Calculated properties

Within rSCAN, a trigonal Mg3SSe2(11-20) slab (P3m1) (6.2 Å film) is found to have an IP of 6.2 eV. Within DFT-PBE, a tetragonal TaNiAl2(1 0 0) slab (I-4m2) (3.8 Å film) is found to have an E_vac − EF of 4.0 eV. Within DFT-PBEsol, a neutral Ag-on-S antisite (6-fold site) in AgCrS2 (R3m) (28-atom cell) (remark: doubtful: the moment doesn't fit the electron count, so bands are partly filled on this k-mesh) is found to have a net spin magnetisation per cell of 20.66 Bohr magnetons and a largest on-site spin moment of 2.613 Bohr magnetons. Within DFT (LDA), neutral antisite C on the Ge sublattice (next to 1 C) in triclinic Si6Ge3CSn2 (P1) (36-atom cell, from the pure elements) (remark: doubtful: it includes the strain energy of another functional's geometry) is found to have an E_f of 2.7 eV. A neutral interstitial H atom in triclinic ordered Ge0.8Si0.2 (P-1) (30-atom cell) was studied in DFT-PBE, where its maximum host-atom displacement equals 0.480 Å. Within PBE+D3(BJ), trigonal InGa3Se2S2 (P3m1) is found to have an E_f of -0.6 eV atom⁻¹. Within HSEsol, a B1 LiCl(0 0 1) slab (12.7 Å film) is found to have a computed direct gap Eg,dir of 7.132 eV. Measurements on bulk LiCl (Fm-3m) find a band gap of 9.5 eV (approximate, exciton absorption not clearly separated, optical absorption). A 2D form of monoclinic ordered GeS0.5Se0.5 (P21/m) (3 layers) was studied in DFT-PBE, where its IP equals 4.7 eV. In experiments on GeS0.5Se0.5 (alloy, Pnma), the ionisation energy is 5.6 eV (XPS). an orthorhombic ordered Cd0.5Hg0.5S(1 0 0) slab (Pca21) (7.2 Å film) was studied in DFT-PBEsol, where its IP equals 5.8 eV. an orthorhombic V2NbTa2C5(0 0 1) slab (Immm) (15.3 Å film) was studied in DFT-PBEsol, where its ⟨dNN⟩ equals 2.131 Å, its film thickness measured between the outermost atomic centers equals 13.74 Å and its closest atom–atom distance equals 2.050 Å. Within rev-vdW-DF2, Sn substituting for Sb (site 1 of 2) in GeSb2S4 (R3m) (1 in 8) is found to have an a-axis lattice constant of 3.847 Å, a c of 37.77 Å, a ⟨d⟩ from the doped site to its 6 NNs of 2.839 Å and a lattice volume change on a per-atom basis of -0.628 %. Within DFT-PBE, orthorhombic PbFe2S3 (Cmcm) is found to have a DOS near EF (about ±0.4 eV) of 0.762 states/eV per atom, a degree of spin polarisation around EF of -4.42 % and a largest on-site spin moment of 0.903 Bohr magnetons.